Simulation summary

Crystal, Symmetry, System, Functional, Result, lab value
Bi15Mg32PO72, P3, -, HSE06 hybrid DFT, calculated fundamental gap including spin–orbit effects 2.65 eV, -
orthorhombic FeK₂C₄O₄, Fddd, -, HSE06 hybrid DFT, calculated Eg 4.64 eV, -
tetragonal TcSr₂O₄, I4/mmm, -, r2SCAN meta-GGA, mean atomic volume 13.9 Å³/atom, -
tetragonal GaCdCuS₃(110) slab, P4̄, against: water, "HSE06, as a correction to r2SCAN+rVV10", HSE06 depth of the valence band maximum below the vacuum level 6.03 eV; HSE06 electron affinity 4.16 eV, -
orthorhombic Sn₂InNa, P2₁2₁2₁, -, HSE06 hybrid DFT, calculated direct gap Eg^dir 0.81 eV; calculated fundamental gap including spin–orbit effects 0.45 eV, -
orthorhombic Cd₂RbCl₅, Cmcm, -, r2SCAN+rVV10, wavenumber of the lowest optical phonon at the Γ point 30 cm^-1; highest Γ-point phonon frequency without LO–TO splitting 265 cm^-1, -
InGaTeSe, P-6m2, -, an optimally tuned hybrid (PBE-based), SR exact-exchange weight from optimal tuning 31.2 %; Wannier function spread (tuning orbital) 3.51 Å², -
Cs2LiLuCl6, Fm-3m, (111) surface, r2SCAN meta-GGA, surface energy σ 0.19 J/m^2, -
triclinic ordered Sb₂Se₀.₇₅S₂.₂₅(001) slab, P1̄, atoms: as cut, "HSE06, as a correction to r2SCAN+rVV10", HSE06 depth of the valence band maximum below the vacuum level 5.57 eV; HSE06 electron affinity 3.95 eV, -
trigonal CdMgSeS(112̄0) slab, P3m1, -, r2SCAN meta-GGA, surface energy σ 0.42 J/m^2, -
rhombohedral GaCu₂Ba, R3̄m, -, DFT (PBEsol), compression modulus 56 GPa, -
orthorhombic In₂NiY, Cmcm, -, r2SCAN meta-GGA, mean atomic volume 20.6 Å³/atom, volume = 20.52 Å³/atom (diffraction)